Calculated properties

Crystal  Space group  System  Functional  Remark  Result  measured
ordered AlP0.5Sb0.5  Pmc21, orthorhombic  +2.4% [001] uniaxial strain  r2SCAN meta-GGA  -  longest center-to-vertex distance in the P coordination polyhedron 2.432 angstrom; ⟨ε⊥⟩ -0.429 %  -
NbAs  I41md  +2.4% biaxial strain in the (100) plane  HISS+SOC  -  strain energy per atom 17.69 meV/atom; average in-plane stress (tensile positive) 6.433 GPa  -
Ga6P2As3Sb  P-4m2, tetragonal  +3% biaxial strain parallel to (001)  HSE06 hybrid DFT  -  computed band gap 1.0 eV  -
Ba2Mg2P2O  I4/mmm, tetragonal  -  GAM  -  directionally averaged hole effective mass (harmonic mean) 0.640 m₀; Hill-averaged shear modulus GH 29.23 GPa; polycrystalline Young's modulus (Hill) 68.65 GPa; c11 95.10 GPa; c12 38.19 GPa  -
VNb2W3  P4/mmm, tetragonal  -  r2SCAN meta-GGA  -  lattice constant a 3.180 angstrom; unit-cell edge length c 9.512 angstrom; density ρ 13.61 g/cc; average nearest-neighbor distance 2.737 angstrom  -
BaSrCa2P2O  I4mm, tetragonal  +1% [001] uniaxial strain  r2SCAN meta-GGA  without LO-TO splitting  highest optical phonon frequency at Γ 385 cm^-1  -
BaCaSbF  P4/nmm, tetragonal  in the BaCaAsF lattice  DFT-LDA  -  computed band gap 0.9 eV  -
HfScAu8Zn2  P-1, triclinic  -  DFT (PBEsol)  -  density of states N(E) averaged over approximately EF ± 0.4 eV 0.337 states/eV per atom  -
Pb6CdSTe6  R3m, rhombohedral  -1.5% biaxial strain parallel to (0001)  HSE06 hybrid DFT  -  out-of-plane strain normal to (0001) 1.542 %  -
RbBrCl2  R-3m  -  DFT-LDA  -  bulk modulus 22 GPa  -
MnReRh4Al6  I4/mmm, tetragonal  -  rMS-RPBEl  -  magnetization M 0.3 μB/atom  -
Al2NP  R3m, rhombohedral  -2.4% biaxial strain parallel to (0001)  r²SCAN+D3(BJ)  -  out-of-plane strain normal to (0001) 1.069 %  -
CuAu-type CuInS2  -  -  r2SCAN meta-GGA  -  average volume per atom 21 Å³ per atom  CuInS2 (I-42d): volume = 21.20 Å³/atom (diffraction)
Rb2LaBiS4  P2/m, monoclinic  -  r²SCAN0  -  average volume per atom 30 Å³ per atom  -
MgPd5Te  P4/mmm, tetragonal  -  r2SCAN meta-GGA  -  ρ(300 K) 22 μΩ·cm  -
FeS  P4/nmm, tetragonal  +2% strain along [100], no Poisson relaxation  HSE06+D3(BJ)  -  computed band gap 0.0 eV  unstrained FeS (hexagonal troilite, P-62c): band gap = 0.04 eV
La2Ru2Zn  Immm, orthorhombic  -  vdW-DF-cx  doubtful: it includes the strain energy of another functional's geometry  formation energy per atom -0.2 eV/atom  -
Mo3N  P6322, hexagonal  -  DFT (PBEsol)  without LO-TO splitting  highest optical phonon frequency at Γ 616 cm^-1  -
SnPbGe2  Pmc21, orthorhombic  -1.6% biaxial strain parallel to (001)  HSE06 hybrid DFT  -  strain energy per atom 5.351 meV/atom; average in-plane stress (tensile positive) -1.878 GPa  -
PtZnF4  I-4, tetragonal  -  vdW-DF3-opt1  -  formation energy per atom -1.6 eV/atom  -
NaLaLi2Cl6  R3, rhombohedral  -  DFT (PBEsol)  -  formation energy per atom -2.1 eV/atom  -
Ga3AlPAs3  P3m1  +2% biaxial strain in the (0001) plane, other dimensions held  r²SCAN+D4  -  strain energy per atom 10.46 meV/atom; average in-plane stress (tensile positive) 3.655 GPa  -
ordered CaGaAlSe1.5S2.5  P1, triclinic  -  r²SCAN+rVV10  -  average volume per atom 24 Å³ per atom  -
Zn4SSe2Te  I-42m  -3% uniaxial strain along [001]  r²SCAN0+SOC  -  average volume per atom 23 Å³ per atom  -